compound, symmetry, measured, method, result
LiSn2As2, R-3m, -, BLYP, lattice constant a 4.145 Å; c lattice constant 26.995 Å
double perovskite Cs2NaFeCl6, Fm-3m, "volume 27.64 Å³/atom (300 K, diffraction)", vdW-DF2, V/N 29 Å³ per atom